Computed values

Q: What does DFT-LDA give for rhombohedral ZrTi₃Te₈ (R3̄m, rhombohedral) (remark: doubtful: it includes the strain energy of another functional's geometry)?
A: The enthalpy of formation is -0.71 eV per atom.

Q: What does HSE06 hybrid DFT give for tetragonal cuprous oxide (Cu₂O) (P4₂/mnm, tetragonal)?
A: The theoretical energy gap is 0.00 eV.
In the lab, Cu2O (Pn-3m) shows a band gap of 2.2 eV (0 K).

Q: What does DFT (PBEsol) give for Cd2InVAs4 (I-4) (remark: without LO-TO splitting)?
A: The highest phonon wavenumber at q = 0 (without LO–TO splitting) is 320 1/cm.

Q: What does r2SCAN+D3(BJ) give for monoclinic W₄Se₅S₃ (Cm, monoclinic) (ε_[010] = +1.5%, uniaxial)?
A: The theoretical direct band gap is 1.492 eV.

Q: What does DFT (PBEsol) give for TmCuGe (P63mc) (+2.4% uniaxial strain along [11-20])?
A: The cell volume per atom is 18.3 Å3/atom.

Q: What does PET-OMat-S (machine-learned potential) give for Sc5Ga3N8 (Cmmm)?
A: The cell volume per atom is 11.0 Å3/atom.

Task: estimate the r2SCAN meta-GGA result for orthorhombic WAlO₄ (Cmmm, orthorhombic) (+1.5% (001) biaxial strain).
Answer: cell volume per atom 10.1 Å3/atom
As measured, unstrained WAlO4 (C2/m) has a volume of 9.78 Å³/atom (diffraction).

Task: estimate the DFT (PBEsol) result for cubic Pu₄As₃P (Pm3̄m, cubic).
Answer: N(E) within ~0.2 eV of EF 3.541 states/eV per atom, near-EF spin polarization 97.40 % and maximum local spin moment 4.630 μ_B

Task: estimate the MACE-MPA-0 (machine-learned potential) result for tetragonal rubidium tetrafluoroaurate (RbAuF₄) (P4/mmm, tetragonal) (under an applied pressure of 10 GPa).
Answer: cell volume per atom 17.1 Å3/atom
In the lab, RbAuF4 (I4/mcm) at ambient pressure shows a volume of 18.86 Å³/atom (diffraction).

Task: estimate the HSE06 hybrid DFT result for tetragonal Ba₂ZrO₂Se₂ (I4/mmm, tetragonal).
Answer: ρ 5.893 g/cm^3, average nearest-neighbor distance 2.574 Å, a-axis lattice constant 4.369 Å, c lattice constant 16.41 Å and mean bond length between the Ba site and its 9 nearest neighbours 3.121 Å

Task: estimate the r2SCAN meta-GGA result for tetragonal TaNbPt₃ (P4mm, tetragonal).
Answer: cell volume per atom 16.5 Å3/atom

Q: What does r2SCAN meta-GGA give for rhombohedral Mg₂Zn₃STe₄ (R3m, rhombohedral)?
A: The theoretical energy gap is 1.13 eV.

Task: estimate the MACE-MPA-0 (machine-learned potential) result for trigonal LaPtAlO₆ (P312, trigonal).
Answer: B0 130 GPa

Q: What does r2SCAN meta-GGA give for monoclinic Zr₄Ti₄CuAg₃ (Cm, monoclinic) (-1.5% (010) biaxial strain)?
A: The a-axis lattice constant is 8.708 Å, the lattice parameter b is 8.983 Å, the c lattice constant is 6.070 Å, the ρ is 7.068 g/cm^3, the average nearest-neighbor distance is 2.785 Å and the minimum first-shell coordination distance d_min of Zr is 2.898 Å.

Task: estimate the r2SCAN+rVV10 result for monoclinic CoCu₂Al₄ (C2/m, monoclinic).
Answer: N(E) within ~0.2 eV of EF 0.454 states/eV per atom

Task: estimate the DFT (PBEsol) result for monoclinic In₄AlP₂Sb₃ (C2, monoclinic).
Answer: theoretical energy gap 0.00 eV